Computed values

- HfRuCoZn [F-43m]: HSE06 wavenumber of the lowest-lying optical phonon at the Brillouin zone centre (negative if imaginary) 173.8 cm⁻¹
- HfAuGa [F-43m]: RPA@r2SCAN formation energy -0.47 eV per atom
- GaAlSSe2 [Cc], -4.5% (001) biaxial strain, out-of-plane dimension fixed: PBE0-1/3 wavenumber of the lowest-lying optical phonon at the Brillouin zone centre (negative if imaginary) 66.06 cm⁻¹
- ordered Sc0.25Al0.75N [Amm2]: TASK calculated lowest direct band-gap energy E_dir 4.405 eV
- ordered Ge0.4375Si0.5625 [P3m1]: N12 V/N 20.6 Å^3/atom
- HfTa2Ru3 [P4/mmm]: MACE-MPA-0 (machine-learned potential) (remark: doubtful: the cell is unstable against strain in DFT) C44 49.39 GPa, polycrystalline Poisson's ratio ν (Hill average) 0.457
- YZrLi2 [Fm-3m]: TM formation energy 0.32 eV per atom
- LuRu2B2 [I4/mmm]: r2SCAN V/N 14.3 Å^3/atom
- YBiO4 [I41/amd]: MACE-MPA-0 (machine-learned potential) (remark: without LO-TO splitting) highest-frequency Γ mode without LO–TO splitting 600 cm⁻¹
- HfPdGe [F-43m]: v2-sregTM hole effective mass (harmonic mean over directions) 0.440 mₑ
- calcium hexafluorotitanate (CaTiF6) [Fm-3m]: PET-MAD-S 1.6 (machine-learned potential) formation energy -3.93 eV per atom
- ordered Rb0.5Cs0.5O3 [Cmmm]: AM05 wavenumber of the lowest-lying optical phonon at the Brillouin zone centre (negative if imaginary) 25.17 cm⁻¹
- SrSnO3 [Cmcm], -1.6% uniaxial strain along [100]: r2SCAN (remark: without LO-TO splitting) highest-frequency Γ mode without LO–TO splitting 682 cm⁻¹
- ordered MgTe0.25Se0.75 [Pm-3m], (111) in-plane biaxial strain of +1%: PBEsol (remark: without LO-TO splitting) highest-frequency Γ mode without LO–TO splitting 269 cm⁻¹
- Ta2W3Ti2 [R-3m]: EAM (force field) (remark: without LO-TO splitting) highest-frequency Γ mode without LO–TO splitting 255 cm⁻¹
- NiSnF6 [R-3], -3% uniaxial strain along [0001]: r2SCAN (remark: without LO-TO splitting) highest-frequency Γ mode without LO–TO splitting 618 cm⁻¹
- cubic niobium stannide: PBEsol V/N 18.2 Å^3/atom; vs experimental value: volume = 18.64 Å³/atom (diffraction)
- Hf2Ti2Ru [R-3m]: HSE06 (remark: without LO-TO splitting) highest-frequency Γ mode without LO–TO splitting 265 cm⁻¹
- Li2SiSe3 [Cc], constrained to the Li2SiS3 lattice: PBEsol static k value 7.9
- η-Hf3N2 [R-3m]: rVV10 V/N 14.3 Å^3/atom
- CdSnS2 [C2/m], constrained to the PbSnS2 lattice: r2SCAN+SOC calculated band gap 0.46 eV
- potassium niobium oxide (KNbO3) [Amm2], (010) in-plane biaxial strain of +1.6%: r2SCAN unit-cell edge length a 4.029 angstrom, lattice parameter b 5.670 angstrom, lattice parameter c 5.834 angstrom, mass density 4.486 g/cc, mean nearest-neighbour (NN) spacing 2.084 angstrom, minimum first-shell coordination distance d_min of O 1.867 angstrom; vs experimental value: KNbO3 (perovskite, Amm2): a = 4.007 Å (on the paper's own axes); unstrained KNbO3 (Amm2): density = 4.59 g/cm³ (298 K)
- CdHg2Zn2Se5 [R3m], +3.6% biaxial strain in the (0001) plane, other dimensions held: r2SCAN energy difference ΔE with respect to the unstrained lattice 23.92 meV atom⁻¹, average in-plane normal stress (+ tensile, − compressive) 3.710 GPa
- CsGeTeS2 [P1]: PBEsol V/N 33.5 Å^3/atom